Computed values

| Compound | Space group | Case | Functional | Volume per atom [Å³/atom] | experiment |
|---|---|---|---|---|---|
| KYZr2O6 | Amm2 | - | LAK | 14 | - |
| LuCu<sub>6</sub>Al<sub>6</sub> | Immm, No. 71 | (001) plane strained biaxially by -0.8% | PET-OMat-S (machine-learned potential) | 14 | - |
| MgO2 | R-3m | - | PET-OMat-S (machine-learned potential) | 10 | - |
| ZrAgZnC<sub>2</sub> | I-4m2, No. 119 | under 6 GPa pressure | LDA | 17 | - |
| lithium | Im-3m, No. 229 | - | AM05 | 20 | volume = 21.61 Å³/atom (293 K, diffraction) |
| KAgSeO<sub>6</sub> | P312, No. 149 | under 12 GPa pressure | PET-OMat-S (machine-learned potential) | 13 | - |
| Hf<sub>2</sub>SeSH<sub>4</sub> | P4/mmm, No. 123 | - | rev-vdW-DF2 | 18 | - |
| GeSi<sub>2</sub>N<sub>4</sub> | I-42d, No. 122 | - | GFN1-xTB (tight binding) | 11 | - |